When C<sub>16</sub>H<sub>13</sub>ClOS (Cc) is calculated with r2SCAN+rVV10, the linear pressure coefficient of E<sub>g</sub> is -156 meV/GPa, the calculated band-gap deformation potential dE_g/d ln V is 1.83 eV, the calculated slope of the minimum direct gap vs. ln(V/V<sub>0</sub>) is 1.83 eV and the modulus of hydrostatic compression is 11.7 GPa. When Ni(BF<sub>4</sub>)F (C2/c) is calculated with r2SCAN+U, the linear pressure coefficient of E<sub>g</sub> is 11.8 meV/GPa, the calculated band-gap deformation potential dE_g/d ln V is -0.37 eV, the calculated slope of the minimum direct gap vs. ln(V/V<sub>0</sub>) is -0.65 eV, the normalized volume derivative of the magnetic moment, (V/M)(dM/dV) is 0.00 and the modulus of hydrostatic compression is 31.5 GPa. When CeBr<sub>2</sub>Cl<sub>2</sub> (P2/c) is calculated with r2SCAN+rVV10, the linear pressure coefficient of E<sub>g</sub> is -35.4 meV/GPa, the calculated band-gap deformation potential dE_g/d ln V is 0.35 eV, the calculated slope of the minimum direct gap vs. ln(V/V<sub>0</sub>) is 0.35 eV and the modulus of hydrostatic compression is 10.0 GPa. We ran r2SCAN+rVV10 on C8H8Br2CdN2S2 (P-1) and found that its linear pressure coefficient of E<sub>g</sub> is -92.8 meV/GPa, its calculated band-gap deformation potential dE_g/d ln V is 1.20 eV, its calculated slope of the minimum direct gap vs. ln(V/V<sub>0</sub>) is 0.98 eV and its modulus of hydrostatic compression is 12.9 GPa. When MgCd(NO<sub>2</sub>)<sub>4</sub>·2H<sub>2</sub>O (C2/c) is calculated with DFT (r2SCAN), the linear pressure coefficient of E<sub>g</sub> is -33.5 meV/GPa, the calculated band-gap deformation potential dE_g/d ln V is 0.86 eV, the calculated slope of the minimum direct gap vs. ln(V/V<sub>0</sub>) is 1.08 eV and the modulus of hydrostatic compression is 25.8 GPa. When wöhlerite (Na<sub>2</sub>Ca<sub>4</sub>ZrNbSi<sub>4</sub>O<sub>17</sub>F) is calculated with DFT (r2SCAN), the linear pressure coefficient of E<sub>g</sub> is 16.1 meV/GPa, the calculated band-gap deformation potential dE_g/d ln V is -1.71 eV, the calculated slope of the minimum direct gap vs. ln(V/V<sub>0</sub>) is -1.74 eV and the modulus of hydrostatic compression is 106 GPa. When C<sub>3</sub>H<sub>12</sub>Ga<sub>2</sub>N<sub>2</sub>Se<sub>7</sub> (P2<sub>1</sub>) is calculated with r2SCAN+rVV10, the linear pressure coefficient of E<sub>g</sub> is -61.3 meV/GPa, the calculated band-gap deformation potential dE_g/d ln V is 1.08 eV, the calculated slope of the minimum direct gap vs. ln(V/V<sub>0</sub>) is 1.08 eV and the modulus of hydrostatic compression is 17.6 GPa. We ran r2SCAN+U+rVV10 on CsCrBr3 (C2/c) and found that its linear pressure coefficient of E<sub>g</sub> is -93.3 meV/GPa, its calculated band-gap deformation potential dE_g/d ln V is 1.66 eV, its calculated slope of the minimum direct gap vs. ln(V/V<sub>0</sub>) is 1.36 eV, its normalized volume derivative of the magnetic moment, (V/M)(dM/dV) is 0.09 and its modulus of hydrostatic compression is 17.8 GPa. We ran r2SCAN+U on Sr<sub>2</sub>TaVO<sub>6</sub> (I4/m) and found that its linear pressure coefficient of E<sub>g</sub> is -13.5 meV/GPa, its calculated band-gap deformation potential dE_g/d ln V is 2.34 eV, its calculated slope of the minimum direct gap vs. ln(V/V<sub>0</sub>) is 1.78 eV, its normalized volume derivative of the magnetic moment, (V/M)(dM/dV) is 0.30 and its modulus of hydrostatic compression is 173 GPa. When Er<sub>3</sub>Cu<sub>3</sub>Sb<sub>4</sub> (I-43d) is calculated with DFT (r2SCAN) (remark: 4f levels left out), the linear pressure coefficient of E<sub>g</sub> is -0.7 meV/GPa, the calculated band-gap deformation potential dE_g/d ln V is 0.06 eV, the calculated slope of the minimum direct gap vs. ln(V/V<sub>0</sub>) is -0.61 eV and the modulus of hydrostatic compression is 85.8 GPa. When Mg<sub>6</sub>ZrO<sub>8</sub> (Fm-3m) is calculated with DFT (r2SCAN), the linear pressure coefficient of E<sub>g</sub> is 62.5 meV/GPa, the calculated band-gap deformation potential dE_g/d ln V is -8.53 eV, the calculated slope of the minimum direct gap vs. ln(V/V<sub>0</sub>) is -8.67 eV and the modulus of hydrostatic compression is 137 GPa. We ran r2SCAN+rVV10 on C<sub>20</sub>H<sub>10</sub>CoN<sub>12</sub> (P-1) and found that its linear pressure coefficient of E<sub>g</sub> is -36.5 meV/GPa, its calculated band-gap deformation potential dE_g/d ln V is 0.49 eV, its calculated slope of the minimum direct gap vs. ln(V/V<sub>0</sub>) is 0.41 eV, its normalized volume derivative of the magnetic moment, (V/M)(dM/dV) is -0.03 and its modulus of hydrostatic compression is 13.4 GPa. When Mn<sub>3</sub>In<sub>2</sub>Sb<sub>3</sub>O<sub>14</sub> (C2/m) is calculated with r2SCAN+U, the linear pressure coefficient of E<sub>g</sub> is 7.2 meV/GPa, the calculated band-gap deformation potential dE_g/d ln V is -1.25 eV, the calculated slope of the minimum direct gap vs. ln(V/V<sub>0</sub>) is -1.25 eV, the normalized volume derivative of the magnetic moment, (V/M)(dM/dV) is 0.11 and the modulus of hydrostatic compression is 174 GPa. When BaYInO4 (P21/c) is calculated with DFT (r2SCAN), the linear pressure coefficient of E<sub>g</sub> is 62.3 meV/GPa, the calculated band-gap deformation potential dE_g/d ln V is -7.81 eV, the calculated slope of the minimum direct gap vs. ln(V/V<sub>0</sub>) is -7.81 eV and the modulus of hydrostatic compression is 125 GPa. When apatite-type Ba<sub>5</sub>Mn<sub>3</sub>O<sub>12</sub>F is calculated with r2SCAN+U, the linear pressure coefficient of E<sub>g</sub> is 6.4 meV/GPa, the calculated band-gap deformation potential dE_g/d ln V is -0.42 eV, the calculated slope of the minimum direct gap vs. ln(V/V<sub>0</sub>) is -0.39 eV, the normalized volume derivative of the magnetic moment, (V/M)(dM/dV) is 0.13 and the modulus of hydrostatic compression is 66.0 GPa. When VSe<sub>2</sub> (R3m) is calculated with r2SCAN+rVV10, the linear pressure coefficient of E<sub>g</sub> is -48.5 meV/GPa, the calculated band-gap deformation potential dE_g/d ln V is 1.62 eV, the calculated slope of the minimum direct gap vs. ln(V/V<sub>0</sub>) is -0.58 eV, the normalized volume derivative of the magnetic moment, (V/M)(dM/dV) is 0.42 and the modulus of hydrostatic compression is 33.3 GPa. Experimentally, VSe2 (1T trigonal, P-3m1) has a bulk modulus of 46.5 GPa (300 K, high-pressure powder x-ray diffraction). We ran r2SCAN+rVV10 on MnScInTe3 (Cmcm) and found that its linear pressure coefficient of E<sub>g</sub> is -105 meV/GPa, its calculated band-gap deformation potential dE_g/d ln V is 2.98 eV, its calculated slope of the minimum direct gap vs. ln(V/V<sub>0</sub>) is 2.46 eV, its normalized volume derivative of the magnetic moment, (V/M)(dM/dV) is 0.10 and its modulus of hydrostatic compression is 28.4 GPa. When TaTe<sub>4</sub>I (P-1) is calculated with r2SCAN+rVV10, the linear pressure coefficient of E<sub>g</sub> is -24.3 meV/GPa, the calculated band-gap deformation potential dE_g/d ln V is 0.47 eV, the calculated slope of the minimum direct gap vs. ln(V/V<sub>0</sub>) is 0.31 eV and the modulus of hydrostatic compression is 19.2 GPa. We ran r2SCAN+U+rVV10 on AgCo2F12 (P-1) and found that its linear pressure coefficient of E<sub>g</sub> is 6.1 meV/GPa, its calculated band-gap deformation potential dE_g/d ln V is -0.17 eV, its calculated slope of the minimum direct gap vs. ln(V/V<sub>0</sub>) is -0.68 eV, its normalized volume derivative of the magnetic moment, (V/M)(dM/dV) is -0.04 and its modulus of hydrostatic compression is 28.5 GPa. We ran r2SCAN+rVV10 on IrPSeS<sub>3</sub> (C2/m) and found that its linear pressure coefficient of E<sub>g</sub> is -52.5 meV/GPa, its calculated band-gap deformation potential dE_g/d ln V is 1.48 eV, its calculated slope of the minimum direct gap vs. ln(V/V<sub>0</sub>) is 1.20 eV and its modulus of hydrostatic compression is 28.1 GPa. When Y<sub>2</sub>AgF<sub>7</sub> (R-3m) is calculated with DFT (r2SCAN), the linear pressure coefficient of E<sub>g</sub> is -9.0 meV/GPa, the calculated band-gap deformation potential dE_g/d ln V is 0.70 eV, the calculated slope of the minimum direct gap vs. ln(V/V<sub>0</sub>) is 0.69 eV and the modulus of hydrostatic compression is 77.8 GPa. We ran DFT (r2SCAN) on MgTiN2 (Pnma) and found that its linear pressure coefficient of E<sub>g</sub> is -4.3 meV/GPa, its calculated band-gap deformation potential dE_g/d ln V is 0.74 eV, its calculated slope of the minimum direct gap vs. ln(V/V<sub>0</sub>) is 0.74 eV and its modulus of hydrostatic compression is 174 GPa. When Ca<sub>6</sub>N<sub>3</sub>H<sub>2</sub>Br (P-3m1) is calculated with DFT (r2SCAN), the linear pressure coefficient of E<sub>g</sub> is -8.6 meV/GPa, the calculated band-gap deformation potential dE_g/d ln V is 0.47 eV, the calculated slope of the minimum direct gap vs. ln(V/V<sub>0</sub>) is 0.47 eV and the modulus of hydrostatic compression is 54.8 GPa. We ran r2SCAN+rVV10 on Zn<sub>3</sub>Ga<sub>2</sub>Te<sub>6</sub> (C2) and found that its linear pressure coefficient of E<sub>g</sub> is 13.4 meV/GPa, its calculated band-gap deformation potential dE_g/d ln V is -0.55 eV, its calculated slope of the minimum direct gap vs. ln(V/V<sub>0</sub>) is -2.02 eV and its modulus of hydrostatic compression is 41.3 GPa.